{"formula": "Zn₂MgS₃", "sg": "R3m, #160", "xc": "DFT (r2SCAN)", "average volume per atom [Å³/atom]": 20.5}
{"formula": "Hg₃MgS₂Te₂", "sg": "Pm, #6", "xc": "DFT-PBEsol", "average volume per atom [Å³/atom]": 29.1}
{"formula": "B6Si", "sg": "R-3m", "xc": "hybrid DFT (HSE06)", "formation enthalpy [eV atom⁻¹]": 0.04, "experiment": "B6Si (phase not stated): formation enthalpy = -122 kJ/mol"}
{"formula": "In₅GaAs₂Bi₄", "sg": "C2, #5", "xc": "r²SCAN+D3(BJ)-ATM+SOC", "average volume per atom [Å³/atom]": 33.5}
{"formula": "In2AlPSb2", "sg": "I-4m2", "xc": "DFT-PBEsol", "average volume per atom [Å³/atom]": 29.6}
{"formula": "Na8SeS3", "sg": "Pm-3m", "xc": "DFT-PBEsol", "static dielectric constant ε_0": 6.9}
{"formula": "BaZnTe2O7", "sg": "Ama2", "case": "-3% biaxial strain in the (001) plane", "xc": "hybrid DFT (HSE06)", "remark": "without LO-TO splitting", "highest optical phonon frequency at Γ [cm^-1]": 841}
{"formula": "AuGeAs", "sg": "R3m", "xc": "DFT (r2SCAN)", "density [g/cm^3]": 7.876, "mean NN distance [Å]": 2.416, "cell parameter a [Å]": 3.744, "c lattice constant [Å]": 17.95, "average of the 4 shortest interatomic distances from the Ge site [Å]": 2.431}
{"formula": "GaCa₂Sr", "sg": "P4mm, #99", "xc": "DFT-PBEsol", "K_0 [GPa]": 23}
{"formula": "Hf4RhAu", "sg": "P4/mmm", "xc": "HSEsol", "computed VBM–CBM gap [eV]": 0.00}
{"formula": "Pt₃CoO₆", "sg": "Cmmm, #65", "case": "at 8 GPa", "xc": "hybrid DFT (HSE06)", "remark": "not the ground state", "longest O bond length in the first coordination shell [Å]": 2.145, "relative volume change [%]": -3.184}
{"formula": "thortveitite-type scandium digermanate", "case": "-0.75% biaxial strain in the (100) plane", "xc": "DFT (r2SCAN)", "average volume per atom [Å³/atom]": 12.4}
{"formula": "Pd₂P₄SO₁₁", "sg": "P2, #3", "xc": "r²SCANh", "computed VBM–CBM gap [eV]": 3.14}
{"formula": "PdRb₂OSe", "sg": "Imm2, #44", "xc": "DFT-PBEsol", "directional harmonic mean hole mass ⟨1/m_h*⟩⁻¹ [m_0]": 1.337, "modulus of rigidity (Hill average) [GPa]": 12.26, "Young's modulus (Voigt–Reuss–Hill average) [GPa]": 32.92, "ν (Hill average)": 0.343, "longitudinal acoustic velocity (polycrystalline average) [km/s]": 3.111}
{"formula": "GaAlSrB₂O₇", "sg": "R3, #146", "case": "-1.5% biaxial strain in the (0001) plane", "xc": "hybrid DFT (HSE06)", "cell parameter a [Å]": 4.845, "c lattice constant [Å]": 24.92, "density [g/cm^3]": 3.126, "mean NN distance [Å]": 1.543, "shortest B nearest-neighbour distance [Å]": 1.365, "longest B bond length in the first coordination shell [Å]": 1.366}
{"formula": "sodium hexachlorozirconate(IV)", "sg": "I4/m, #87", "xc": "DFT (r2SCAN)", "formation enthalpy [eV atom⁻¹]": -2.08, "experiment": "Na2ZrCl6 (P-3m1): formation enthalpy = -1835 kJ/mol (298 K)"}
{"formula": "Ni₃PdCr₂P₃", "sg": "Amm2, #38", "xc": "hybrid DFT (HSE06)", "net spin moment [μ_B/atom]": 0.60}
{"formula": "Cd₂Mg₂SeTe₃", "sg": "Amm2, #38", "xc": "DFT-PBEsol", "average electron effective mass [m_0]": 0.12}
{"formula": "ZnCuRbSe₂", "sg": "Cmme, #67", "xc": "HLE17", "average electron effective mass [m_0]": 0.32}
{"formula": "NiZrSi", "sg": "C2/m, #12", "xc": "r²SCAN+rVV10", "average volume per atom [Å³/atom]": 14.8}
{"formula": "MnInO₃", "sg": "P6₃/mmc, #194", "case": "at 3 GPa", "xc": "r²SCAN+SOC", "N(E) within ~0.2 eV of E_F [states/eV per atom]": 0.104, "max. atomic spin moment m_s [μB]": 3.725, "largest magnitude of the atomic orbital moment μ_L [μB]": 0.011, "experiment": "MnInO3 (P63cm): ordered moment = 3.25 μB (for Mn, at 1.5 K, by neutron diffraction, on a powder)"}
{"formula": "Zr₃S₄Te₂", "sg": "P3̄m1, #164", "xc": "rVV10", "c33 [GPa]": 41.57, "c44 [GPa]": 9.52, "ν (Hill average)": 0.257}
{"formula": "W₂TiC₂", "sg": "Immm, #71", "xc": "hybrid DFT (HSE06)", "K_0 [GPa]": 279}
{"formula": "Zn₃Hg₂S₃Se₂", "sg": "R3m, #160", "xc": "r²SCAN+D3(BJ)", "remark": "doubtful: it includes the strain energy of another functional's geometry", "formation enthalpy [eV atom⁻¹]": -0.63}
{"formula": "barium gallate", "sg": "C2, #5", "xc": "hybrid DFT (HSE06)", "polycrystalline transverse sound velocity [km/s]": 2.645, "Debye temperature from elastic constants [K]": 349.5}
{"formula": "RuIrCaGe₂", "sg": "I4̄m2, #119", "case": "on the lattice of CaCoRuGe2", "xc": "DFT (r2SCAN)", "remark": "without LO-TO splitting", "highest optical phonon frequency at Γ [cm^-1]": 292}
{"formula": "SnAlZn₂Ba", "sg": "I4mm, #107", "xc": "DFT (r2SCAN)", "basal-plane ρ_e-ph at 300 K [micro-ohm cm]": 25.05, "phonon-limited resistivity along the c axis at 300 K [micro-ohm cm]": 32.19, "λ_e-ph": 0.491, "electron mean free path (EMFP) at 300 K [nm]": 7.485}
{"formula": "KAgC2", "sg": "P4/mmm", "xc": "MACE-MPA-0 (machine-learned potential)", "formation enthalpy [eV atom⁻¹]": 0.27}
{"formula": "TlAgTe", "sg": "Pnma, #62", "xc": "DFT-PBEsol", "average volume per atom [Å³/atom]": 26.8, "experiment": "volume = 27.63 Å³/atom (diffraction)"}
{"formula": "In₂BAs₂Sb", "sg": "Imm2, #44", "xc": "DFT-PBEsol", "modulus of rigidity (Hill average) [GPa]": 35.85, "Young's modulus (Voigt–Reuss–Hill average) [GPa]": 90.92, "ν (Hill average)": 0.268, "empirical-model Hv [GPa]": 5.413, "longitudinal acoustic velocity (polycrystalline average) [km/s]": 4.397, "polycrystalline transverse sound velocity [km/s]": 2.474}
{"formula": "Zn₃CuAgLa", "sg": "P6̄m2, #187", "xc": "DFT (LDA)", "remark": "doubtful: it includes the strain energy of another functional's geometry", "formation enthalpy [eV atom⁻¹]": -0.26}
{"formula": "magnesium monosulfide", "sg": "P4₂/mnm, #136", "case": "+2% biaxial strain in the (110) plane", "xc": "PET-MAD-S 1.6+D3(BJ) (machine-learned potential)", "energy relative to the unstrained structure [meV per atom]": 5.176, "mean in-plane normal stress in the tension-positive convention [GPa]": 1.824}